| Formula | Space group | System | expt. | Method | Remark | Volume [Å³ per atom] |
|---|---|---|---|---|---|---|
| beta-Si3N4 | - | - | volume = 10.42 Å³/atom (diffraction) | PBE+D3 | - | 10.5 |
| hexagonal LaRu3Si2 | P6/mmm, No. 191 | - | LaRu3Si2 (P63/m): volume = 16.55 Å³/atom (diffraction) | PET-MAD-S 1.6 (machine-learned potential) | - | 16.7 |
| Nb2W2SSe7 | P3m1 | - | - | PBE+D3(BJ) | - | 20.2 |
| Ir2Pd | I4/mmm | -1.6% biaxial strain in the (001) plane | - | SCAN | - | 13.8 |
| trigonal TiS2 | P-3m1, No. 164 | -3% biaxial strain in the (0001) plane | unstrained TiS2 (P-3m1): volume = 18.96 Å³/atom (diffraction) | PBE+D3(BJ) | - | 17.1 |
| monoclinic CdCrO2 | P21/m, No. 11 | - | - | GGA-PBEsol | - | 14.1 |
| NiFe | Pm-3m | - | NiFe (P4/mmm): volume = 11.49 Å³/atom (diffraction) | PET-OMat-S (machine-learned potential) | - | 11.4 |
| 2H-SiC | P63mc, No. 186 | -2% biaxial strain in the (0001) plane | unstrained SiC (P63mc): volume = 10.34 Å³/atom (diffraction) | GGA-PBE | - | 10.1 |
| tetragonal TiO2 | P42/nmc, No. 137 | - | TiO2 (P42/mnm): volume = 10.39 Å³/atom (300 K, diffraction) | PW91 | - | 10.2 |
| monoclinic BaAl2ZrO6 | P21/m, No. 11 | - | - | rev-vdW-DF2 | - | 14.2 |
| rhombohedral Sr3W2O9 | R-3c, No. 167 | - | - | LDA | - | 12.6 |
| tetragonal BaSrZr2O6 | P4/mmm, No. 123 | P4/mmm order with 67% unlike pairs | - | PET-MAD-S 1.6 (machine-learned potential) | - | 14.5 |
| tetragonal Fe2CoNi | P4/mmm, No. 123 | -0.5% biaxial strain in the (001) plane | - | PW91 | doubtful | 11.3 |
| tetragonal W2PtSi5 | P4/mmm, No. 123 | - | - | GGA-PBEsol | - | 14.0 |
| Sn2Ta2TiSe10 | P3m1 | - | - | rev-vdW-DF2 | - | 23.6 |
| trigonal GaAlN2 | P3m1, No. 156 | -1% uniaxial strain along [11-20] | - | GGA-PBEsol | - | 10.9 |
| 1T-HfSe2 | - | - | - | PBE+D3(BJ) | - | 24.2 |
| orthorhombic ZrNb2CN2 | Immm, No. 71 | - | - | GGA-PBEsol | - | 11.3 |
| Mn2Fe3CoNi4 | P4mm | - | - | MACE-MPA-0 (machine-learned potential) | - | 11.5 |
| hexagonal TiN | P63/mmc, No. 194 | -1% uniaxial strain along [11-20] | unstrained TiN (Fm-3m): volume = 9.49 Å³/atom (diffraction) | MEAM (force field) | - | 9.6 |
| monoclinic Ag3Cu5O4 | Cm, No. 8 | +1.6% uniaxial strain along [001] | - | GGA-PBEsol | - | 14.1 |
| rhombohedral BAlSb2 | R3m, No. 160 | +1% biaxial strain in the (0001) plane | - | MACE-MPA-0 (machine-learned potential) | - | 24.2 |
| rhombohedral LiSr3NbO6 | R-3c, No. 167 | - | - | revPBE | - | 14.8 |
| Ag3Zn2 | R-3m | - | - | PET-MAD-S 1.6 (machine-learned potential) | - | 16.2 |